| Formula | Symmetry | System | experimental value | Theory | Remark | Highest optical phonon frequency at Γ [1/cm] |
|---|---|---|---|---|---|---|
| Sn2PbC3 | #156 | - | - | PET-OMat-S (machine-learned potential) | without LO-TO splitting | 610 |
| Ti2WNbO8 | #8 | - | - | PET-MAD-S 1.6 (machine-learned potential) | without LO-TO splitting | 823 |
| ScAlN2 | P-3m1 | +1.5% biaxial strain in the (0001) plane, other dimensions held | - | PET-OMAD-S (machine-learned potential) | without LO-TO splitting | 712 |
| B2NP | #156 | - | - | PBEsol | without LO-TO splitting | 970 |
| ordered AlP0.5As0.5 | #160 | pressurized to 1.5 GPa | - | PBE | without LO-TO splitting | 418 |
| 2H-silicon carbide | - | uniaxial strain ∥ [0001]: -1% | unstrained SiC (3-layer polytype, F-43m): highest zone-centre phonon 795 cm⁻¹ (Raman) | PET-OMAD-S (machine-learned potential) | without LO-TO splitting | 850 |
| NbSi5C6 | #156 | - | - | GFN1-xTB (tight binding) | without LO-TO splitting | 821 |
| Hf6CN5 | #164 | - | - | PET-MAD-S 1.6 (machine-learned potential) | without LO-TO splitting | 595 |